| Formula | Space group | Case | Method | Remark | Result | experimental value |
|---|---|---|---|---|---|---|
| AgIn | P4/mmm, #123 | - | PW91 | doubtful: it includes the strain energy of another functional's geometry | energy of mixing from In and Ag in the I4/mmm structure 18.14 meV/atom | - |
| HfTi$_{2}$CN$_{2}$ | I4/mmm, #139 | - | MACE-MPA-0 (machine-learned potential) | - | shear modulus (Hill average) 181.4 GPa; Young's modulus (Hill average) 444.8 GPa; elastic constant C11 512.1 GPa; elastic constant C12 170.3 GPa; elastic constant C13 122.3 GPa; elastic constant C33 578.1 GPa | - |
| PdF4 | I41md | (100) surface, 13.2 Å film | DFT-PBEsol | - | surface energy 0.65 J/m² | - |
| hcp Cu | - | (0001) surface, film thickness 6.2 Å | optB88-vdW | - | work function 5.00 eV | Cu (Fm-3m): work function 4.4 eV (clean surface) |
| GeSiN2O | P21 | - | RPBE | - | calculated band gap 3.74 eV | - |
| SnCs$_{2}$BrCl$_{5}$ | I4mm, #107 | (100) surface, film thickness 14.8 Å | DFT-r2SCAN | - | ionization energy 7.34 eV | - |
| δ3-MoN | - | In atom occupying a Mo lattice site (site 2 of 2), sublattice concentration 1/16 | DFT-PBEsol | - | lattice constant a 5.709 Å; lattice constant c 5.669 Å; mean distance from the doped site to its 6 nearest neighbours 2.275 Å; change in volume per atom 1.673 % | - |
| delafossite CuLaO$_{2}$ | - | neutral missing Cu atom, -1.5% biaxial strain in the (0001) plane of the ordered structure, 28-atom supercell | DFT-PBE | - | net spin moment of the cell 1 μB; largest spin moment on one atom 0.097 μB | - |
| Al$_{5}$Ga$_{2}$As$_{7}$ | P1, #1 | neutral missing Ga atom, 28-atom supercell, referenced to the pure elements | revPBE | doubtful: it includes the strain energy of another functional's geometry | formation energy 3.25 eV | - |
| Pb2ZrHfO6 | I4/m | - | DFT-PBE | - | hole mass (harmonic mean over directions) 0.717 m_e | - |
| 1T-TaS$_{2}$ | P-3m1, #164 | freestanding sheet, 1 layer thick | PET-OMat-S (machine-learned potential) | doubtful: it includes the strain energy of another functional's geometry | formation energy -1.04 eV per atom | - |
| hexagonal CdTe | - | (10-10) surface, film thickness 12.1 Å | DFT-r2SCAN | - | electron affinity 3.87 eV | CdTe (F-43m): electron affinity 4.28 eV |
| MgTe | - | slab cut parallel to the (001) plane, roughly 12 Å in thickness, outermost Te sites occupied by Se | HSE06@PBE | - | calculated band gap 1.73 eV | - |
| VTi$_{2}$Zr$_{3}$C$_{6}$ | C2/m, #12 | - | DFT-PBE | - | shortest distance between two atoms 2.172 Å | - |
| WMoS4 | P-6m2 | neutral S interstitial, 24-atom cell, from the pure elements | PET-OMat-S (machine-learned potential) | doubtful: it includes the strain energy of another functional's geometry | formation energy 3.12 eV | - |
| ordered Sr$_{0.375}$Ca$_{0.625}$ | I4/mmm, #139 | - | r²SCAN+D3(BJ) | - | bulk modulus 16 GPa | - |